{"compound": "CsYHgSe3", "space_group": "No. 63", "method": "HSE06", "calculated Eg [eV]": 2.36, "expt.": "band gap = 2.54 eV (orthorhombic, single crystal, (001) face, measured on (001) crystal face)"}
{"compound": "ordered Cs0.5Li0.5N3", "space_group": "No. 122", "method": "HSE06", "calculated Eg [eV]": 5.82}
{"compound": "RbHgGeF6", "space_group": "No. 139", "method": "HSE06", "calculated Eg [eV]": 5.07}
{"compound": "Na2SrCdBi2", "space_group": "No. 26", "method": "r2SCAN", "calculated Eg [eV]": 0.00}
{"compound": "Na2MgF4", "space_group": "No. 139", "method": "r2SCAN", "calculated Eg [eV]": 6.81}
{"compound": "GeO2", "space_group": "I41/amd", "method": "HSE06", "calculated Eg [eV]": 4.49, "expt.": "GeO2 (rutile, P42/mnm): band gap = 4.68 eV (10 K, optical absorption)"}
{"compound": "cesium dibromoiodate(I)", "space_group": "No. 166", "method": "rev-vdW-DF2", "calculated Eg [eV]": 1.66}
{"compound": "Pb3SnTe4", "space_group": "No. 166", "method": "HSE06", "calculated Eg [eV]": 0.89}
{"compound": "AlGeSbTe", "space_group": "P3m1", "method": "HSE06", "calculated Eg [eV]": 1.24}
{"compound": "rubidium hexafluorotantalate(V)", "space_group": "No. 148", "method": "HSE06", "calculated Eg [eV]": 8.64}
{"compound": "LiInSiTe4", "space_group": "No. 82", "method": "HSE06", "calculated Eg [eV]": 2.05}
{"compound": "LaZnSn", "space_group": "P-6m2", "method": "r2SCAN", "calculated Eg [eV]": 0.00}
{"compound": "Rb2K2BeAs2", "space_group": "R-3m", "method": "HSE06", "calculated Eg [eV]": 1.50}
{"compound": "Ca2NiAs", "space_group": "No. 63", "method": "r2SCAN", "calculated Eg [eV]": 0.00}
{"compound": "Ba3CaTi4O12", "space_group": "No. 8", "method": "HSE06", "calculated Eg [eV]": 3.49}
{"compound": "Li3CuZn2Te3Se", "space_group": "No. 36", "method": "HSE06", "calculated Eg [eV]": 1.78}
{"compound": "CuAu-ordered copper thiogallate", "method": "DD-r²SCANH with spin-orbit coupling", "calculated Eg [eV]": 1.81, "expt.": "CuGaS2 (chalcopyrite, I-42d): band gap = 2.5 eV (298 K)"}
{"compound": "Li2UF6", "space_group": "P31m", "method": "r²SCAN+U", "calculated Eg [eV]": 1.95}
{"compound": "K2VO2N", "space_group": "Cmce", "method": "HSE06", "calculated Eg [eV]": 2.85}
{"compound": "RbKTe", "space_group": "No. 129", "method": "r²SCAN+rVV10", "calculated Eg [eV]": 2.32}
{"compound": "copper antimony ditelluride", "space_group": "No. 186", "method": "HSE06", "calculated Eg [eV]": 0.84}
{"compound": "Tl4V2O7", "space_group": "P-3m1", "method": "evGW0", "calculated Eg [eV]": 4.49}
{"compound": "Rb3Au3Sb2", "space_group": "No. 166", "method": "HSE06", "calculated Eg [eV]": 1.63}
{"compound": "ScZrTc2", "space_group": "No. 225", "method": "r2SCAN", "calculated Eg [eV]": 0.00}